According to WC, rock-salt KCl (Fm-3m) has a hole eff. mass (directional harmonic avg.) of 1.579 m₀.

At the LDA+U level, ceria (CeO2) (Fm-3m) (-4.5% biaxial strain in the (110) plane) shows a softest optical mode frequency at q = 0 (negative if unstable) of 312.6 cm⁻¹, an average high-frequency dielectric constant of 6.491 and a n_∞ (orientational average) of 2.548. Measurements on unstrained CeO2 (Fm-3m) find an electronic permittivity of 5.31 (single crystal, transmissivity and reflectivity). Measurements on unstrained CeO2 (cubic, Fm-3m) find a refractive index of 2.2 (at 5000 nm).

According to AM05, YRu2P2 (I4/mmm) (+3.38% shear strain between [100] and [001]) has a density of states N(E) averaged over approximately E_F ± 0.2 eV of 0.382 states/eV per atom.

At the r2SCAN+D4 level, tetragonal SrBa4O5 (I4/m) (under +2.25% shear between [110] and [001]) shows a softest optical mode frequency at q = 0 (negative if unstable) of 75.60 cm⁻¹, an average high-frequency dielectric constant of 3.838 and a n_∞ (orientational average) of 1.959.

At the MACE-MPA-0 (machine-learned potential) level, tetragonal HgMgSrN2 (I4mm) shows a ΔH_f of -0.16 eV per atom.

According to DFT-r2SCAN, BaPtGa (P63/mmc) (on the lattice of SrPtGa) has an intrinsic resistivity at 300 K of 28.5 micro-ohm cm.

At the DFT-r2SCAN level, GaN (R3m) (-1.6% biaxial strain in the (0001) plane) shows an elastic strain energy of 8.609 meV/atom and a ⟨σ_∥⟩ (tension positive) of -7.775 GPa.

According to r2SCAN0, tetragonal In3BP4 (P-4m2) has a calculated band gap of 1.75 eV.